Formula; Space group; Case; observed; Functional; Remark; Result
AgBiS₂ (silver bismuth sulfide); R3̄m, rhombohedral; (112̄0) surface plane, film 4.0 angstroms in thickness; -; DFT (PBE); -; electron affinity χ 3.4 eV
Sn₂TeSSe₂; P2/m, monoclinic; atomically thin sheet, 1 monolayer; -; optB88-vdW; doubtful; WF 5.1 eV
YNbO₄ (yttrium niobate); P2₁, monoclinic; neutral V_O (next to 2 Nb, 4 O and 2 Y), 24-atom supercell; undoped YNbO4 (monoclinic fergusonite, C2/c): band gap = 4.55 eV (powder, UV-vis diffuse reflectance); DFT (PBE); -; "calculated widest gap in the density of states around EF 2.460 eV; calculated energy of the lowest unoccupied state relative to the highest occupied state 0.161 eV"
rock salt indium nitride; Fm3̄m, cubic; (001) surface plane, film 7.1 angstroms in thickness; -; DFT-LDA; -; WF 4.7 eV
Ba₂ZrSnO₆; Fm3̄m, cubic; neutral V_Sn, 40-atom host supercell, chemical potentials taken from the elemental phases; -; LAK; doubtful: it includes the strain energy of another functional's geometry; formation energy E_f 12.1 eV
rock salt lead telluride; Fm3̄m, cubic; (001) surface plane, film 12.9 angstroms in thickness; PbTe (Fm-3m): ionisation energy = 4.9 eV (photoemission threshold); HSEsol; doubtful: the k-points may have missed a band edge, or a crossing of bands; E_vac − E_VBM 5.0 eV
GaAl₄As₃Sb₂; Cm, monoclinic; neutral As_Al (site 2 of 4), 30-atom supercell; -; DFT (PBE); -; "average nearest-neighbor outward relaxation at the defect site 0.128 angstrom; maximum atomic displacement in the host lattice 0.161 angstrom"
B₂NP; R3m, rhombohedral; (112̄0) surface plane, film 7.3 angstroms in thickness; -; DFT (PBE); -; E_vac − E_VBM 5.1 eV
RuNiAl₃; I4mm, tetragonal; (110) surface plane, film 8.6 angstroms in thickness; -; PET-OMat-S (machine-learned potential); -; surface formation energy 1.6 J m⁻²
LiIO₃ (lithium iodate); P3, trigonal; neutral V_I, 30-atom supercell; -; TPSS; -; "total magnetic moment per cell 0.995 Bohr magnetons; largest atomic spin magnetic moment 0.081 Bohr magnetons"
PbF₄ (lead tetrafluoride); I4/mmm, tetragonal; atomically thin sheet, number of layers: 3; -; DFT-LDA; -; E_vac − E_VBM 10.9 eV
TiN; -; (110) film, about 8 Å thick; -; DFT (PBE); -; WF 3.0 eV
GaAlBi₂; P3m1, trigonal; -; -; DFT (PBEsol); -; "a-axis length 4.472 angstrom; lattice parameter c 7.357 angstrom"
Al2Ni; P-3m1; -; -; DFT (PBEsol); -; formation energy from the elements -0.3 eV atom⁻¹
Pt₂Al₃; P3̄m1, trigonal; -; -; optB86b-vdW; -; near-Fermi-level density of states (DOS, window half-width ≈ 0.2 eV) 0.176 states/eV per atom
fcc gold; -; -; volume = 16.88 Å³/atom (293 K, diffraction); DFT (PBEsol); -; average volume per atom 17 Å3/atom